Computed values

GW (G0W0@PBEsol) run on TiPtS4 (No. 10) finished: computed band gap = 1.3 eV
HSE06@PBE run on Sr2CaMoO6 (No. 225) finished: computed band gap = 3.9 eV; vs observed: Sr2CaMoO6 (P21/c): optical gap = 2.7 eV (at room temperature, from the onset of optical absorption)
DFT (PBE) run on ordered Hf0.4Zr0.6Se2 (No. 12), +1.5% uniaxial strain along [010] finished: computed band gap = 0.0 eV
DFT-LDA run on Ga2TeSe (P-6m2), at 4 GPa finished: computed band gap = 0.0 eV; vs observed: GaTe0.5Se0.5 (alloy, monoclinic, C2/m): band gap = 1.8 eV (nanostructure, photoluminescence)
DFT (PBEsol) run on Ba2SnTiO6 (Fm-3m), +2% biaxial strain in the (001) plane finished: computed band gap = 2.4 eV
DFT (PBE) run on HfVP2 (Imm2) finished: computed band gap = 0.0 eV
r2SCAN+rVV10 run on CdPbSn (No. 69) finished: computed band gap = 0.0 eV
PBE0 run on rock-salt scandium mononitride (remark: doubtful: the step to a band edge, which was taken from another method's bands, may not hold here) finished: computed band gap = 1.6 eV; vs observed: band gap = 0.9 eV
GW (G0W0@PBE) run on SrCaO2 (P-6m2) finished: computed band gap = 4.9 eV
rSCAN run on KLiNb2O6 (No. 5), +2.4% biaxial strain in the (001) plane finished: computed band gap = 3.6 eV
r2SCAN meta-GGA run on TiRu3Al2 (No. 164) finished: computed band gap = 0.0 eV
HSE06@PBE run on MgCdSn2O6 (No. 146), +1% biaxial strain in the (0001) plane finished: computed band gap = 3.2 eV
DFT-LDA run on PbAl2SnO6 (No. 225), on the lattice of PbV2SnO6 finished: computed band gap = 0.0 eV
PBEsol+D3(BJ) run on Hg2PBr (No. 156) finished: computed band gap = 0.0 eV
AM05 run on PtS2 (platinum(IV) sulfide), free-standing 2D crystal, on the lattice of PtSe2 finished: computed band gap = 1.4 eV
HSE06@PBE run on ordered Cd0.25Zn0.75Se (No. 156), on the lattice of CdZn3S4 finished: computed band gap = 2.1 eV; vs observed: Cd0.25Zn0.75Se (alloy, F-43m): band gap = 2.46 eV (film, 15 K, photoluminescence)